DFT results

Calculations on Ba₂CuAl (R3m, #160) with r²SCAN yield a ρλ figure of merit for basal-plane transport of 35.70 10⁻¹⁶ Ω m² and a (ρλ)_c of 81.36 10⁻¹⁶ Ω m². Calculations on tetragonal SrCuO₂ (+1.5% uniaxial strain parallel to [100]) with GGA-PBEsol yield a min. optical phonon freq. at Γ (imag. as negative) of 145.9 1/cm. Calculations on KPd₂P₂ (I4/mmm, #139) with r²SCAN yield a volume per atom of 21 Å³/atom. With MS-B86bl, we obtain for Cu4ZrS4 (I-42m) a harmonic average of the effective mass of holes over crystal directions of 1.951 m0. Calculations on ω-Fe (P6/mmm) with BLYP yield a volume per atom of 13 Å³/atom. Experiment gives Fe (Im-3m) a volume of 11.78 Å³/atom (diffraction). With MACE-MPA-0 (machine-learned potential), we obtain for HfZrTa2N4 (Pmm2) a min. optical phonon freq. at Γ (imag. as negative) of 111.3 1/cm. Calculations on Cu3In2 (C2/m) with HSE06 (remark: doubtful: it includes the strain energy of another functional's geometry) yield a formation energy from the elements of 0.0 eV per atom. With GGA-PBEsol, we obtain for HfGe₃O₈ (C2/m, #12) a computed direct gap Eg,dir of 1.938 eV.